DFT results

crystal & symmetry & system & method & result & lab value \\
\hline
In7P5As2 & C2, No. 5 & ordered C2 structure with 43% unlike-atom pairs & r2SCAN & atomic volume 26.5 Å^3/atom & - \\
ordered Sb0.5P1.5Ga & I-4m2, No. 119 & - & PBE+SOC & calculated Eg 0.00 eV & - \\
Ti3TaAl8 & Imm2, No. 44 & -2% (010) biaxial strain & PET-OMat-S (machine-learned potential) & strain energy per atom 8.431 meV/atom; mean biaxial stress (tension positive) -4.335 GPa & - \\
Rb2Sn2O5 & P4/mmm & +2.4% uniaxial strain along [100] & PBE & c lattice constant 9.323 angstrom; ρ 5.327 g/cm3; mean NN distance 2.239 angstrom; minimum first-shell distance around Sn 2.027 angstrom; maximum first-shell bond length around tin 2.090 angstrom; average transverse strain -0.917 % & - \\
WSi4C5 & R3m, No. 160 & - & r²SCAN+rVV10 & electronic DOS in a window of about ±0.2 eV centered on the Fermi energy 0.168 states/eV per atom & - \\
ScNbGe2Te2 & P4mm, No. 99 & - & PBEsol & ΔEf -0.65 eV atom⁻¹ & - \\
GeHfO4 & P63mc, No. 186 & - & LDA & atomic volume 24.4 Å^3/atom & GeHfO4 (I41/a): volume 10.34 Å³/atom (diffraction) \\
PbZnS2 & Cm, No. 8 & lattice fixed to that of PbCdS2 & rev-vdW-DF2 & mean NN distance 2.426 angstrom; mean bond length between the Zn site and its 5 nearest neighbours 2.765 angstrom & - \\
In2GeHfO7 & Cm, No. 8 & - & PBEsol & ρ 6.407 g/cm3; mean NN distance 1.888 angstrom; unit cell dimension a 6.683 angstrom; lattice parameter b 8.861 angstrom; c lattice constant 5.287 angstrom; conventional-cell β 101.0 ° & - \\
L12 NiPt3 & - & -2.4% (110) biaxial strain & PBE+rVV10L & electronic DOS in a window of about ±0.4 eV centered on the Fermi energy 1.429 states/eV per atom; largest on-site spin moment 0.821 μ_B & - \\
PbSnSSe & P4/mmm, No. 123 & - & PET-OMat-S (machine-learned potential) & atomic volume 27.6 Å^3/atom & - \\
MgCuN & F-43m, No. 216 & - & HSEsol & calculated Eg 0.00 eV & - \\